Calculated properties

AuSi$_{4}$Sb$_{2}$ (C2/m) | PBEsol | D(E) averaged from about 0.2 eV below to about 0.2 eV above E$_{F}$: 0.349 states/eV per atom
Fe3C (P6322), -0.75% biaxial strain in the (0001) plane | LDA | net magnetic moment μ: 1.24 μB/atom [lab value: unstrained Fe3C (cementite, Pnma): saturation moment per atom 1.2 μB (291 K, average per Fe atom at 18 C)]
SrCo$_{2}$O$_{3}$ (Cmmm) | PBEsol | computed energy band gap: 0.00 eV
FeZnZr$_{2}$O$_{6}$ (R3) | PBEsol | ΔH$_{f}$: -2.46 eV/atom
Na$_{2}$FeSnS$_{4}$ (Fmm2) | PET-OMat-S (machine-learned potential) | average volume per atom: 25.3 Å³/atom
Hf$_{3}$TaN (Pm$\bar{3}$m) | PET-OMat-S (machine-learned potential) | modulus of rigidity (Hill average): 94.10 GPa | isotropic Young's modulus in the Voigt–Reuss–Hill (VRH) scheme: 237.5 GPa | single-crystal elastic constant C11: 268.3 GPa | single-crystal elastic constant C12: 115.4 GPa | single-crystal elastic constant C44: 108.1 GPa | ν$_{VRH}$: 0.262
Cs$_{2}$PtF$_{6}$ (caesium hexafluoroplatinate(IV)) (P$\bar{3}$m1) | SCAN | CBM effective mass: 3.48 m_e
CmPd$_{3}$ (Pm$\bar{3}$m), uniaxial strain ∥ [110]: +3% | rMS-RPBEl | D(E) averaged from about 0.4 eV below to about 0.4 eV above E$_{F}$: 0.654 states/eV per atom | maximum atom-resolved spin moment: 6.946 μB
Fe$_{4}$CoGa$_{5}$ (P4/mmm) | SevenNet-l3i5 (machine-learned potential) | modulus of rigidity (Hill average): 45.31 GPa | isotropic Young's modulus in the Voigt–Reuss–Hill (VRH) scheme: 122.2 GPa | single-crystal elastic constant C11: 156.1 GPa | single-crystal elastic constant C12: 121.9 GPa | single-crystal elastic constant C13: 123.5 GPa | single-crystal elastic constant C33: 160.3 GPa
Ga2S2Te (R-3m) | HSE12 | computed energy band gap: 0.00 eV
In$_{6}$WO$_{12}$ (R$\bar{3}$) | G0W0+BSE (remark: doubtful: the k-mesh, or the interpolation on it, may be too coarse) | lowest direct exciton binding energy: 0.508 eV
marcasite-type iron diselenide | PBEsol | average volume per atom: 16.0 Å³/atom [lab value: volume 16.51 Å³/atom (148 K, diffraction)]
Cd$_{5}$ZnS$_{2}$Te$_{4}$ (Cm), (001)-plane biaxial strain: -1.5% | Stillinger-Weber (force field) | average volume per atom: 29.2 Å³/atom
TaNb$_{5}$W$_{4}$Al$_{2}$ (I4mm) | PET-OMat-S (machine-learned potential) | compression modulus: 192 GPa
Nb$_{6}$MnMg (Pm$\bar{3}$), uniaxial strain ∥ [111]: -2.4% | r2SCAN+SOC | total energy per atom referenced to zero strain: 2.109 meV atom⁻¹ | uniaxial stress σ (positive in tension): -1.506 GPa
YTeS (Cm) | HSE06 | average volume per atom: 28.8 Å³/atom
CoNi$_{3}$ (I4/mmm) | PBEsol | compression modulus: 234 GPa
ZrN (zirconium(III) nitride) (P$\bar{6}$2m) | PBEsol | average volume per atom: 12.9 Å³/atom [lab value: ZrN (Fm-3m): volume 11.99 Å³/atom (diffraction)]
wurtzite indium monoarsenide, uniaxial strain ∥ [0001]: +1% | r2SCAN | total energy per atom referenced to zero strain: 0.859 meV atom⁻¹ | uniaxial stress σ (positive in tension): 1.019 GPa
Pu$_{2}$SOF$_{2}$ (P$\bar{4}$m2), P$\bar{4}$m2 atomic arrangement with 67% mixed pairs | SevenNet-l3i5 (machine-learned potential) | average volume per atom: 17.3 Å³/atom
AlB2-type magnesium diboride (P6/mmm) | r2SCAN (remark: doubtful) | n at 589 nm: 1.009
FeS$_{2}$I (C2/m), (001)-plane biaxial strain: +1.5% | PBEsol | net magnetic moment μ: 0.00 μB/atom
Ruddlesden-Popper Ba2SnO4 (I4/mmm) | HSE06 | length of lattice vector a: 4.155 Å | c: 13.26 Å | mass density: 6.636 g/cm³ | average distance from each atom to its closest neighbor: 2.229 Å | shortest bond length from Sn to its first coordination sphere: 2.061 Å | maximum first-shell Sn–neighbour separation r$_{max}$: 2.078 Å [lab value: a = 4.146, c = 13.29 Å (powder X-ray diffraction); Ba2SnO4 (I4/mmm): density 6.4 g/cm³ (nanostructure, experimental, nanocrystalline powder, hydrostatic in toluene)]
Ta$_{4}$AlW$_{5}$ (P4/mmm) | HSE06 | computed energy band gap: 0.00 eV
Cs$_{2}$NaCoC$_{6}$N$_{6}$ (Fm$\bar{3}$m), under biaxial strain of +3.6% in the (001) plane, other dimensions fixed | HSE06 | average distance from each atom to its closest neighbor: 1.636 Å | shortest bond length from Cs to its first coordination sphere: 3.951 Å | maximum first-shell Cs–neighbour separation r$_{max}$: 4.105 Å
KAuSe$_{2}$O$_{8}$ (P$\bar{1}$) | WC (remark: doubtful: it includes the strain energy of another functional's geometry) | ΔH$_{f}$: -0.73 eV/atom
SrAgIn (P-62m) | PBEsol | ΔH$_{f}$: -0.39 eV/atom
NbVRu3Pb2 (R3m) | r2SCAN | average volume per atom: 17.6 Å³/atom
Ta$_{3}$NbRu$_{2}$ (P$\bar{1}$) | r2SCAN | mass density: 14.05 g/cm³ | average distance from each atom to its closest neighbor: 2.731 Å | length of lattice vector a: 5.361 Å | length of lattice vector b: 6.293 Å | c: 6.480 Å
Cu$_{2}$HgSiTe$_{4}$ (Pmn2$_{1}$) | SevenNet-l3i5 (machine-learned potential) | average volume per atom: 28.8 Å³/atom
HfRe2S3Se2Te (Cm), -2.4% biaxial strain in the (001) plane | r2SCAN+rVV10 | computed energy band gap: 0.55 eV
YScGaN$_{3}$ (Imm2) | PBEsol | average volume per atom: 11.8 Å³/atom